CuH (space group No. 186) by revTPSS → unit-cell parameter a 2.819 Å, unit-cell edge length c 4.526 Å; vs expt.: a = 2.89, c = 4.61 Å (wurtzite, X-ray and neutron diffraction)
Nb2Rb3AsSe11 (space group No. 9) by HSE06+D3 → calculated band gap 1.93 eV
monoclinic CuF2 by AM05 → unit-cell parameter a 3.354 Å, unit cell dimension b 4.578 Å, unit-cell edge length c 5.304 Å, β 119.57 deg; vs expt.: a = 3.302, b = 4.56, c = 5.352 Å (295 K, powder X-ray diffraction, on the paper's own axes)
SbSeI (space group Pnma) by DFT (LDA) → unit-cell parameter a 8.481 Å, unit cell dimension b 4.065 Å, unit-cell edge length c 10.247 Å; vs expt.: a = 8.708, b = 4.131, c = 10.422 Å (on the paper's own axes)
Hg3Se2Br2 (space group No. 12), cell and ions relaxed in r2SCAN+rVV10 by G0W0@r2SCAN → calculated Eg (direct) 2.83 eV; vs expt.: band gap 2.22 eV (direct)
hexagonal AlYO3 (space group No. 194), r²SCAN-relaxed geometry by mBJ → calculated Eg (direct) 6.10 eV
RbAg2SbS4 (space group P3221) by revPBE (remark: it relaxed far from the starting structure) → ΔEf -0.38 eV atom⁻¹
LaTe3 (space group No. 63) by RPBE (remark: it relaxed far from the starting structure) → unit-cell parameter a 4.478 Å, unit cell dimension b 31.306 Å, unit-cell edge length c 4.471 Å; vs expt.: a = 4.404, c = 4.421 Å (single crystal, synchrotron X-ray diffraction, on the paper's own axes)